GGA-PBEsol predicts that AlPd3 (Pm-3m) has a calculated electronic band gap of 0.0 eV.
In the lab, CaCl2 (Pnnm) shows a volume of 28.09 Å³/atom (diffraction). PBEsol+D3(BJ) gives CaCl2 (R-3m) a volume of 25 Å^3/atom.
SCAN gives Al4GaP5 (I-4m2, no. 119) (remark: doubtful) an effective mass of electrons of 0.33 m0.
HSE gives SiSn (Imm2, no. 44) (at 2 GPa) a calculated electronic band gap of 0.4 eV.
rigid-ion Morse (force field) predicts that Mg2O7SrTi2 (Imm2, no. 44) (remark: doubtful) has a bulk modulus K of 165 GPa.
r²SCAN predicts that Sc2NiAl8 (P4/mmm) has a ρ(300 K) of 10 uOhm cm.
Experiment gives unstrained AlPt (P213) a band gap of 0 eV (a metal, no gap). r²SCAN predicts that B20 AlPt (+1.6% biaxial strain in the (111) plane, other dimensions held) has a calculated electronic band gap of 0.0 eV.
In experiments on unstrained Sb2SeTe2 (rhombohedral tetradymite-type, R-3m), the highest zone-centre phonon is 168 cm⁻¹ (300 K, polarised micro-Raman). DFT-LDA predicts that tetradymite-type Sb2SeTe2 (+4.5% shear strain between [1-100] and [0001]) (remark: without LO-TO splitting) has a highest phonon wavenumber at q = 0 (without LO–TO splitting) of 181 cm⁻¹.
PET-OMat-S (machine-learned potential) predicts that CoFe2Rh6Zr3 (C2/m, no. 12) (remark: not the ground state; without LO-TO splitting) has a highest phonon wavenumber at q = 0 (without LO–TO splitting) of 231 cm⁻¹.
SevenNet-0 (machine-learned potential) gives AlCaMgPt2 (I-4m2, no. 119) a volume of 20 Å^3/atom.
As measured, BMo (I41/amd) has a = 3.1, c = 16.97 Å (tetragonal) and a density of 8.77 g/cm³ (α, tetragonal). r²SCAN predicts that α-BMo has a lattice parameter a of 3.115 Å, a c of 16.97 Å, a calculated density of 8.613 g/cm³, a mean NN distance of 2.090 Å, a minimum distance from B to its nearest neighbors of 1.868 Å and a distance from B to its farthest first-shell neighbor of 1.868 Å.
r²SCAN gives AgBrCs2 (P4/mmm, no. 123) (remark: without LO-TO splitting) a highest phonon wavenumber at q = 0 (without LO–TO splitting) of 74 cm⁻¹.
OFR2 predicts that C5Si3TiW (P3m1, no. 156) has a volume of 11 Å^3/atom.
GGA-PBEsol gives L12 Cu3Fe (remark: not the ground state) a bulk modulus K of 164 GPa.
r²SCAN gives I3KSr (Cmcm, no. 63) a distance from Sr to its farthest first-shell neighbor of 3.298 Å.
DFT-LDA gives Ag2Al2SSe3 (C2) a calculated electronic band gap of 1.3 eV.
GGA-PBEsol gives GeSe2 (P3121, no. 152) a lowest optical phonon frequency at Γ (imaginary shown as negative) of 24.69 cm⁻¹.
r2SCAN-L gives C2CsCu (P42/mmc, no. 131) a volume of 28 Å^3/atom.
GGA-PBEsol predicts that As3Ga7P3Sb (R3m, no. 160) (remark: without LO-TO splitting) has a highest phonon wavenumber at q = 0 (without LO–TO splitting) of 363 cm⁻¹.
r2SCAN+D3(BJ) predicts that Nb2OS3 (Pm, no. 6) (remark: doubtful: the cell and its end members may not have kept one structure) has an enthalpy of mixing ΔH_mix from the R3m end members NbO2 and NbS2 of 5.720 meV per atom.
SevenNet-l3i5 (machine-learned potential) predicts that NbTaV (Imma, no. 74) (+4.5% shear strain between [100] and [001]) has a ΔE vs. the undeformed cell of 2.623 meV per atom and a σ_shear of 1.101 GPa.
EV93 gives Zr3SSeTe4 (P3m1) (-1% biaxial strain in the (0001) plane) a near-Fermi-level density of states (DOS, window half-width ≈ 0.2 eV) of 0.208 states/eV per atom.
HSE gives Ba2Au2Sn (Immm) (+3% biaxial strain in the (100) plane) a near-Fermi-level density of states (DOS, window half-width ≈ 0.2 eV) of 0.294 states/eV per atom and an average in-plane stress (tensile positive) of 1.338 GPa.
GGA-PBEsol gives LiSr (P4/mmm, no. 123) a bulk modulus K of 13 GPa.